## Fe3PdNi2 (C2/m)
PET-OMat-S (machine-learned potential) results
remark: without LO-TO splitting
top zone-centre optical mode: 279 cm⁻¹

## Ta2MoLi (No. 225), same cell size and shape as Ta2MoZn
PET-OMAD-S (machine-learned potential) results
remark: without LO-TO splitting
top zone-centre optical mode: 456 cm⁻¹

## CuAlTe2 (I-42d), +1.2% uniaxial strain along [110]
GGA-PBE results
remark: without LO-TO splitting
top zone-centre optical mode: 304 cm⁻¹

## NaMgGaO3 (No. 15)
MACE-MPA-0 (machine-learned potential) results
remark: without LO-TO splitting
top zone-centre optical mode: 700 cm⁻¹

## In4GaSb2As3 (No. 160)
PET-MAD-S 1.6 (machine-learned potential) results
remark: without LO-TO splitting
top zone-centre optical mode: 228 cm⁻¹

## CsLiCrO4 (No. 216), biaxially strained by +3% in the (111) plane
AM05 results
remark: without LO-TO splitting
top zone-centre optical mode: 953 cm⁻¹

## SiO2 (No. 140)
PBE+D3(BJ) results
remark: without LO-TO splitting
top zone-centre optical mode: 1016 cm⁻¹
experiment: SiO2 (P42/mnm): highest zone-centre phonon 966.2 cm⁻¹ (Raman)

## Ba3SrTaNbSe9 (No. 156)
MACE-MPA-0 (machine-learned potential) results
remark: without LO-TO splitting
top zone-centre optical mode: 252 cm⁻¹

## Li7Pb2 (Cmmm)
PET-OMAD-S (machine-learned potential) results
remark: without LO-TO splitting
top zone-centre optical mode: 360 cm⁻¹

## Zn2SeTe (R3m), +1.5% biaxial strain in the (0001) plane
PBEsol+D3(BJ) results
remark: without LO-TO splitting
top zone-centre optical mode: 223 cm⁻¹

## AuSbSe2 (No. 160)
MACE-MPA-0 (machine-learned potential) results
remark: without LO-TO splitting
top zone-centre optical mode: 179 cm⁻¹

## HfSi3C4 (No. 115)
MACE-MPA-0 (machine-learned potential) results
remark: without LO-TO splitting
top zone-centre optical mode: 746 cm⁻¹